With optB88-vdW, we obtain for neutral Al_Nb (site 4 of 5) in TiNb12Al3 (Pmmm) (32-atom cell) a density of states within about 0.4 eV of the Fermi level of 1.040 states/eV per atom.
Calculations on Pb_Sn (next to 3 Ni and 3 Pd) in PdAuNiSn2 (P3m1) (1 in 12) with DFT-PBEsol yield a density of states within about 0.4 eV of the Fermi level of 0.383 states/eV per atom.
Calculations on W_Mo (site 1 of 3) in Ti5Mo3N4 (Pmm2) (1 in 6) with DFT-PBEsol yield a density of states within about 0.4 eV of the Fermi level of 0.672 states/eV per atom.
With DFT-r2SCAN, we obtain for In_Sn (next to 3 Ge and 1 Sn) in Sn3Ge3Si2 (Pm) (1 in 12) a density of states within about 0.4 eV of the Fermi level of 0.134 states/eV per atom.
Calculations on Hf3Zr4Sc5Co2Bi4 (Amm2) with DFT-PBEsol yield a density of states within about 0.4 eV of the Fermi level of 0.867 states/eV per atom and an energy of mixing from Hf4Zr2CoBi2 and Zr2Sc4CoBi2 in the Amm2 structure of 35.23 meV/atom.
With HSE12s, we obtain for Na substituting for Sc (15-fold site) in Sc5Ge3 (P63/mcm) (1 in 20) a density of states within about 0.4 eV of the Fermi level of 0.420 states/eV per atom.
Calculations on Ga_Ge in CuTiGe (I4/mmm) (1 in 18) with SG4 yield a density of states within about 0.4 eV of the Fermi level of 0.459 states/eV per atom.
Calculations on Ga_Zr in Co2ZrSi2 (I4/mmm) (1 in 5) with DFT-r2SCAN yield a density of states within about 0.4 eV of the Fermi level of 0.495 states/eV per atom.
With DFT-PBEsol, we obtain for neutral Cu_Co (next to 9 Co and 3 Cu) in Co2AgCu (Cm) (36-atom cell) a density of states within about 0.4 eV of the Fermi level of 0.718 states/eV per atom, a spin polarisation near the Fermi level of -56.04 %, a net spin moment of the cell of 27.82 μB and a largest spin moment on one atom of 1.709 μB.
With DFT-r2SCAN, we obtain for Ca3Ta3WN7Cl (Cm) (close pair) a density of states within about 0.4 eV of the Fermi level of 0.345 states/eV per atom.
With DFT-r2SCAN, we obtain for neutral Va_Al (site 1 of 3) in Y2Pt3AuAl4 (P-4m2) (30-atom cell) a density of states within about 0.4 eV of the Fermi level of 0.540 states/eV per atom.
Calculations on Heusler TiCo2Al (Fm-3m) with rev-vdW-DF2 yield a density of states within about 0.4 eV of the Fermi level of 0.597 states/eV per atom, a spin polarisation near the Fermi level of 38.24 % and a largest spin moment on one atom of 0.570 μB. Measurements on TiCo2Al (Fm-3m) find an ordered moment of 0.35 μB (for Co).
Calculations on PdW15 (Cmmm) (middle pair) with DFT-HSE06 yield a density of states within about 0.4 eV of the Fermi level of 0.393 states/eV per atom.
Calculations on Ce_La in Mg2LaPd2 (I4/mmm) (1 in 5) with DFT-PBEsol yield a density of states within about 0.4 eV of the Fermi level of 1.043 states/eV per atom.
Calculations on neutral Va_Mg in MgYSn2 (P4/mmm) (32-atom cell) with r2SCAN+SOC yield a density of states within about 0.4 eV of the Fermi level of 0.452 states/eV per atom.
With BEEF-vdW, we obtain for Cd substituting for In (site 2 of 3) in Ba2Pd3AgIn4 (C222) (1 in 12) a density of states within about 0.4 eV of the Fermi level of 0.592 states/eV per atom.
Calculations on Ni_Al (next to 8 Al and 4 Ti) in HfGa2-type TiAl2 (1 in 16) with DFT-PBEsol yield a density of states within about 0.4 eV of the Fermi level of 0.498 states/eV per atom.
With DFT-PBEsol, we obtain for Al_Si in Sc7Si2Te2 (Imm2) (1 in 6) a density of states within about 0.4 eV of the Fermi level of 1.027 states/eV per atom.
Calculations on Zr_Er in ErPt2 Laves phase (1 in 8) with DFT-r2SCAN (remark: not the ground state; doubtful) yield a density of states within about 0.4 eV of the Fermi level of 1.506 states/eV per atom and a net spin moment of the cell of 19.82 μB.
Calculations on Sc_Ta in cubic Laves phase TaCr2 (1 in 8) with DFT-HSE06 yield a density of states within about 0.4 eV of the Fermi level of 0.488 states/eV per atom.
With HISS, we obtain for Nb_Hf in HfTiTe4 (Imma) (1 in 4) a density of states within about 0.4 eV of the Fermi level of 0.275 states/eV per atom.
Calculations on Ta5Mo4Fe (P4/mmm) with SOGGA11 yield a density of states within about 0.4 eV of the Fermi level of 0.708 states/eV per atom, a spin polarisation near the Fermi level of 5.44 % and a largest spin moment on one atom of 0.720 μB.
With DFT-r2SCAN, we obtain for CaYSn2 (P4/mmm) a density of states within about 0.4 eV of the Fermi level of 0.556 states/eV per atom.
With r2SCAN+rVV10, we obtain for SrFeCr2O8 (P-3) a density of states within about 0.4 eV of the Fermi level of 0.255 states/eV per atom, a spin polarisation near the Fermi level of -99.24 % and a largest spin moment on one atom of 3.782 μB.